## Bi1 Rb1 Zn1 [P63/mmc]
r2SCAN results
energy of formation: -0.38 eV/atom

## Dy1 Tl1 [Pm-3m]
PBE results
energy of formation: -0.34 eV/atom

## Tl3TaS4 [R3c]
PBE results
energy of formation: -0.71 eV/atom

## Mg1 N4 V2 [P-3m1]
r2SCAN+rVV10 results
energy of formation: -0.94 eV/atom

## C1 Co2 Fe6 [I4/mmm]
r2SCAN results
energy of formation: 0.03 eV/atom

## Hf1 Si1 V1 [P4/nmm]
PBE results
energy of formation: -0.73 eV/atom

## Ba1 Na2 S4 Sn1 [I-42d]
r2SCAN+rVV10 results
energy of formation: -1.42 eV/atom

## Fe2 Li2 Mo1 O5 [C2/m]
r2SCAN+U results
energy of formation: -1.86 eV/atom

## Ca2La2O2S3 [R-3m]
r2SCAN+rVV10 results
energy of formation: -3.05 eV/atom

## Ba2 O1 S3 Sn1 [P21/m]
r2SCAN+rVV10 results
energy of formation: -1.84 eV/atom

## PbCl4 [Pmmn]
PBE results
energy of formation: -0.70 eV/atom

## wurtzite lithium chloride
r2SCAN0 results
energy of formation: -2.11 eV/atom
observed: LiCl (Fm-3m): formation enthalpy -408.6 kJ/mol (298 K)

## Cl6 Cr1 Cs2 Cu1 [Fm-3m]
r2SCAN+U results
energy of formation: -1.62 eV/atom

## Ac1 N1 O4 Th2 [R3m]
r2SCAN results
energy of formation: -3.47 eV/atom

## strontium ferrate(IV) [C2/m]
r2SCAN+U results
energy of formation: -2.20 eV/atom

## Li1 P1 Sn1 [R-3m]
rev-vdW-DF2 results
energy of formation: -0.40 eV/atom

## CaAuF7 [P-1]
r2SCAN results
energy of formation: -2.11 eV/atom

## As1 F5 Mn1 Sr3 [R3m]
r2SCAN results
energy of formation: -3.33 eV/atom

## Ni2Si3B [R3m]
r2SCAN results
energy of formation: -0.14 eV/atom

## CdI2-type ferrous iodide
PBE results
energy of formation: -0.10 eV/atom
observed: formation enthalpy -118.7 kJ/mol (298.15 K, critical evaluation of calorimetric measurements)

## SbSeI [Pnma]
r2SCAN results
energy of formation: -0.35 eV/atom
observed: formation enthalpy -22.3 kcal/mol, or -0.322 eV/atom (vapour pressure measurement)

## KPrS2 [R-3m]
HSEsol results
energy of formation: -2.05 eV/atom

## Al2 Cr1 S4 [I222]
r2SCAN results
energy of formation: -1.07 eV/atom

## Pa1 Pt1 Sn1 [F-43m]
r2SCAN results
energy of formation: -0.86 eV/atom